First-principles data

When TiRu2Ni [I-4m2] is calculated with GAM, the atomic volume is 13.5 Å^3/atom.
When 3R-CuGaO2 (uniaxial [11-20] strain of +1.5%) is calculated with PET-OMat-S (machine-learned potential), the atomic volume is 11.5 Å^3/atom. In experiments on unstrained CuGaO2 (R-3m), the volume is 11.32 Å³/atom (diffraction).
We ran HLE17 on NbSn2S6 [#162] and found that its density of electronic states g(E) within roughly 0.2 eV on either side of the Fermi level is 0.283 states/eV per atom.
We ran r2SCAN meta-GGA on Mn2Pd3Ni [C2/m] and found that its density of electronic states g(E) within roughly 0.2 eV on either side of the Fermi level is 0.590 states/eV per atom, its spin polarization P close to the Fermi level is -51.08 % and its largest local spin magnetic moment μ_spin is 4.093 μ_B.
When CS2 [#64] (+4.5% isotropic strain within the (010) plane) is calculated with HSE06+D3, the calculated bandgap is 4.33 eV.
When Ti5Al3 [#65] is calculated with EAM (force field), the Hill-averaged shear modulus GH is 22.73 GPa, the polycrystalline Young's modulus (Hill) is 62.07 GPa, the VRH Poisson's ratio is 0.365, the isotropic aggregate VP is 5.326 km s⁻¹, the transverse elastic wave velocity in the polycrystal is 2.454 km s⁻¹ and the Debye temperature from elastic constants is 316.4 K.
We ran r2SCAN meta-GGA on RbBe4As2P [#12] and found that its reciprocal of the direction-averaged inverse hole effective mass is 0.345 m0.
When cubic perovskite TlNiF3 (+2% (110) biaxial strain, out-of-plane dimension fixed) is calculated with DFT (PBEsol), the energy difference ΔE with respect to the unstrained lattice is 6.436 meV/atom and the average in-plane stress (σxx + σyy)/2 (tensile > 0) is 3.686 GPa.
We ran MACE-MPA-0 (machine-learned potential) on TiAl3 [#225] and found that its atomic volume is 16.6 Å^3/atom.
We ran DFT-LDA on Al4GaAs5 [I-4] (remark: doubtful) and found that its me* is 0.31 m0.
When NaZn2AlSe4 [#40] is calculated with r2SCAN meta-GGA, the me* is 0.16 m0.
We ran r2SCAN meta-GGA on K3RbMgP2 [#160] (with the lattice vectors of K3RbCdP2) and found that its me* is 0.26 m0.
We ran r²SCAN+D3(BJ) on C8H16N2O8S2 [#2] (pressure: 6 GPa) and found that its a-axis lattice constant is 5.058 Å, its lattice constant b is 5.954 Å, its cell length c is 9.569 Å, its D_calc is 2.034 g/cm³, its mean nearest-neighbor separation is 1.139 Å and its min. N–1NN distance is 1.023 Å. In experiments on C8H16N2O8S2 (P-1), a = 5.275, b = 6.651, c = 10.44 Å (single crystal, 295 K, single-crystal X-ray diffraction, on the paper's own axes).
We ran PET-MAD-S 1.6 (machine-learned potential) on ordered Ba0.5Sr0.5AlF5 [#5] and found that its compression modulus is 21 GPa.
We ran optB86b-vdW on ordered GeS0.2Te0.8 [#12] (remark: doubtful: it includes the strain energy of another functional's geometry) and found that its enthalpy of formation is -0.16 eV/atom.
When Li2Ta2SeO3 [P3m1] is calculated with MACE-MPA-0 (machine-learned potential) (remark: without LO-TO splitting), the highest phonon wavenumber at q = 0 (without LO–TO splitting) is 541 cm^-1.